DFT results

monoclinic CaLuSi2 (P2_1/m, monoclinic) by DFT (r2SCAN) => G 57 GPa, modulus of elasticity 138 GPa
Al2VTe4 (Cmmm) by r2SCAN+rVV10 => G 25 GPa, modulus of elasticity 66 GPa
rhombohedral C2OPm4 (R-3m, rhombohedral) by rev-vdW-DF2 (remark: 4f moments left out) => net spin moment 0.00 μB per atom
tetragonal AlPd2Zn(100) surface (I4/mmm, tetragonal), slab: large by BEEF-vdW, on RPBE's structures => H adsorption energy (BEEF-vdW) 0.08 eV, adsorption energy ΔE_ads of CO calculated with the BEEF-vdW functional -0.57 eV, ΔΔE_ads(H − CO) from DFT with BEEF-vdW 0.66 eV
tetragonal KLiMgTe2 (I-4m2, tetragonal) by optB86b-vdW => net spin moment 0.00 μB per atom
monoclinic CuF8Nb (C2/m, monoclinic) by hybrid DFT (HSE06) => calculated direct gap Eg^dir 3.87 eV, calculated band gap with SOC 3.84 eV
tetragonal PdSe3Si(110) surface (P4/m, tetragonal), slab: large by learned potential, on a structure that it relaxed and DFT didn't => ML-potential ΔE_ads(CO) on the ML-relaxed, not DFT-relaxed, structure -0.21 eV
cubic HfZn (Pm-3m, cubic) by DFT-PBEsol => incompressibility 128 GPa
tetragonal CdMg2P2(001) surface (I-42d, tetragonal) by DFT (r2SCAN) => surface formation energy 0.64 J/m^2
monoclinic Cu2S3Si (C2, monoclinic) by hybrid DFT (HSE06) => calculated direct gap Eg^dir 1.54 eV; vs expt.: Cu2S3Si (Cc): band gap = 2.56 eV (powder)
Sr5GaO2 (Cmmm) by DFT (r2SCAN) => average volume per atom 26.6 Å3/atom
La3NdNi4 (P3m1) by DFT (r2SCAN) (remark: 4f moments left out) => largest local moment 0.18 μ_B, spontaneous magnetization 0.01 T, Fermi-level spin polarization magnitude 7 %, energy by which FM order is favored over the best competing order 8 meV per magnetic atom
tetragonal Al2Se2Te (I4_1md, tetragonal) by hybrid DFT (HSE06) => calculated energy band gap 3.29 eV
monoclinic CuMnO6Te (C2, monoclinic) by r2SCAN+U (remark: the magnetic order is undecided) => net spin moment 0.22 μB per atom
O4Rh2Zn spinel by DFT (r2SCAN) => ε_elec from r2SCAN 7.17
tetragonal CeRbSe4Sn(102) surface (P4/nbm, tetragonal) by DFT (r2SCAN) => surface formation energy 0.16 J/m^2
ZnAlSe2 (P-3m1) by r2SCAN+rVV10 => crystal density 4.36 g/cm³, E_compound − E_competing phases 97 meV per atom, cohesive energy per atom 3.46 eV atom⁻¹
trigonal Mg2P2Sr (P-3m1, trigonal) by DFT (r2SCAN) => heat of formation -1.16 eV atom⁻¹
cubic NbO (Pm-3m, cubic) by DFT (r2SCAN) => crystal density 7.23 g/cm³, E_compound − E_competing phases -51 meV per atom, cohesive energy per atom 6.85 eV atom⁻¹, electronic DOS g(EF) 0.35 per eV per atom; vs expt.: density = 7.3 g/cm³ (cubic, theoretical density), cohesive energy = 7.3 eV per atom (heat of atomization of crystalline solid)
tetragonal DyO4Pa (I4_1/amd, tetragonal) by DFT (r2SCAN) => G 90 GPa, modulus of elasticity 237 GPa
ScCuSb (P3m1), (0001) surface by DFT (r2SCAN) => surface formation energy 1.03 J/m^2
trigonal O6Pa2Sr (P-31m, trigonal) by hybrid DFT (HSE06) => calculated direct gap Eg^dir 5.42 eV, calculated band gap with SOC 4.86 eV
tetragonal ordered Sn0.5Ge0.5Se2 (I-4, tetragonal) by r2SCAN+rVV10 => crystal density 4.84 g/cm³, E_compound − E_competing phases 29 meV per atom, cohesive energy per atom 3.38 eV atom⁻¹
monoclinic GeNiPd3Sb3 (Pm, monoclinic) by DFT (r2SCAN) => G 36 GPa, modulus of elasticity 98 GPa